Computed values

- Cd<sub>4</sub>Bi<sub>2</sub>O (cadmium bismuth oxide) [I4/mmm, #139]: MACE-MPA-0 (machine-learned potential) (remark: without LO-TO splitting) highest Γ-point phonon frequency 315 cm-1
- KRb3I4Br2Cl2 [P1]: r²SCAN mean atomic volume 42.9 A^3/atom
- BaCu<sub>4</sub>As<sub>2</sub> (barium copper arsenide) [Cmmm, #65], at a pressure of 10 GPa: r²SCAN density of states N(E) averaged over approximately E<sub>F</sub> ± 0.2 eV 0.352 states/eV per atom
- Al<sub>2</sub>GaInP<sub>3</sub>As [Cm, #8]: r²SCAN a 7.963 Å, unit-cell edge length b 7.974 Å, c 6.860 Å, mass density 3.797 g/cm^3, mean nearest-neighbor separation 2.400 Å, β (conventional cell) 125.3 deg
- intermetallic MgYCu<sub>4</sub> [F-43m, #216]: r²SCAN-L density of states N(E) averaged over approximately E<sub>F</sub> ± 0.2 eV 0.441 states/eV per atom
- BaPbSO6 [P312]: HSE06 calculated smallest valence-to-conduction band gap at the same k-point 3.200 eV
- InAlGa2S6 [Cm]: MACE-MPA-0+D3(BJ) (machine-learned potential) formation energy from the elements -0.83 eV atom⁻¹
- CaSr<sub>3</sub>K<sub>2</sub>Rb<sub>2</sub>Sb<sub>4</sub> [Fmm2, #42]: DD-r²SCANH calculated band-gap energy 2.44 eV
- scheelite-type HfSiO4 [I41/a]: r²SCAN+D3(BJ) (remark: without LO-TO splitting) highest Γ-point phonon frequency 908 cm-1 [expt.: HfSiO4 (I41/amd): highest zone-centre phonon = 1022 cm⁻¹ (powder, Raman spectroscopy)]
- Ba2HfZrO6 [Fm-3m], -1% biaxial strain in the (001) plane: BEEF-vdW mean atomic volume 14.8 A^3/atom
- intermetallic FePdCu<sub>2</sub> [P4mm, #99]: HSE06 (remark: without LO-TO splitting) highest Γ-point phonon frequency 237 cm-1
- intermetallic Sr<sub>4</sub>MgAg [P4/mmm, #123], in the unit cell of Ca<sub>4</sub>MgAg: AM05 calculated band-gap energy 0.00 eV
- YWN<sub>3</sub> (yttrium tungsten nitride) [R3c, #161], -3% strain along [11-20], no Poisson relaxation: r²SCAN mean nearest-neighbor separation 1.957 Å, shortest W nearest-neighbour distance 1.859 Å, maximum first-shell W–neighbour separation r<sub>max</sub> 1.876 Å
- Hg<sub>4</sub>SiGe<sub>3</sub>Te<sub>4</sub> [P3m1, #156], biaxial ε<sub>∥</sub> = -0.75%, (0001) plane: PET-OMat-S (machine-learned potential) (remark: without LO-TO splitting) highest Γ-point phonon frequency 231 cm-1
- intermetallic Fe<sub>2</sub>Co [Cmmm, #65]: PBEsol minimum optical phonon frequency ω<sub>min</sub> at the Γ point (imaginary modes negative) 147.2 cm-1
- Cu<sub>2</sub>Si (copper silicide) [Fm-3m, #225]: WC calculated band-gap energy 0.00 eV
- intermetallic RuNiAl<sub>2</sub> [Cmmm, #65]: r²SCAN density of states N(E) averaged over approximately E<sub>F</sub> ± 0.2 eV 0.218 states/eV per atom
- ScYAl<sub>2</sub>N<sub>4</sub> (scandium yttrium aluminum nitride) [P2/m, #10]: PET-OMAD-S (machine-learned potential) formation energy from the elements -1.52 eV atom⁻¹
- ZnHgCdMgS<sub>4</sub> [Pm, #6]: MACE-MPA-0 (machine-learned potential) formation energy from the elements -0.74 eV atom⁻¹
- intermetallic RuCuAl<sub>4</sub> [R-3m, #166]: revTPSS density of states N(E) averaged over approximately E<sub>F</sub> ± 0.2 eV 0.369 states/eV per atom
- intermetallic Ti<sub>8</sub>NbVCo<sub>2</sub> [I4/mmm, #139], biaxial ε<sub>∥</sub> = +3%, (001) plane: PBEsol mean atomic volume 15.2 A^3/atom
- LaYSe<sub>4</sub> (lanthanum yttrium selenide) [C2/m, #12]: PET-OMAD-S+D3(BJ) (machine-learned potential) isotropic shear modulus μ (Hill approximation) 18.73 GPa, VRH-averaged elastic modulus E 50.75 GPa, ω<sub>max</sub>(Γ) of the simulation cell 259.9 cm-1, Poisson's ratio (Hill) 0.354, longitudinal acoustic velocity (polycrystalline average) 3.812 km s⁻¹, transverse wave speed c<sub>T</sub> in a polycrystalline solid 1.810 km s⁻¹
- Ga<sub>5</sub>N<sub>4</sub>Sb [I-4m2, #119]: MACE-MPA-0 (machine-learned potential) (remark: doubtful: it relaxed to a cell whose proportions differ from the given one's by over 8%) c<sub>44</sub> 3.16 GPa, Poisson's ratio (Hill) 0.406
- Mg2CdHgSe4 [I-4]: PBEsol (remark: without LO-TO splitting) highest Γ-point phonon frequency 286 cm-1